DFT results

crystal & symmetry & method & result & expt. \\
\hline
Cr$_{2}$PbSrO$_{8}$ & P-3m1, no. 164 & HSE06 hybrid DFT & theoretical smallest direct band-gap energy E$_{g}$,dir 3.68 eV; theoretical band gap in the presence of spin-orbit coupling 3.39 eV; theoretical lowest direct energy gap with spin–orbit effects 3.49 eV & - \\
VU$_{2}$Na$_{3}$Se$_{6}$ & C2/m, no. 12 & HSE06 hybrid DFT & theoretical smallest direct band-gap energy E$_{g}$,dir 0.79 eV & - \\
PtAgTlH6 & P312 & HSE06 hybrid DFT & theoretical smallest direct band-gap energy E$_{g}$,dir 3.09 eV; theoretical band gap in the presence of spin-orbit coupling 1.22 eV; theoretical lowest direct energy gap with spin–orbit effects 2.94 eV & - \\
MoMgO$_{4}$ & P2/c, no. 13 & HSE06 hybrid DFT & theoretical smallest direct band-gap energy E$_{g}$,dir 3.94 eV; theoretical band gap in the presence of spin-orbit coupling 3.71 eV & MoMgO4 (C2/m): optical gap = 4.97 eV (the energy at which the edge's Urbach tails converge, from 100 to 500 K, by optical absorption, on a single crystal), band gap = 4.97 eV (single crystal, optical absorption edge) \\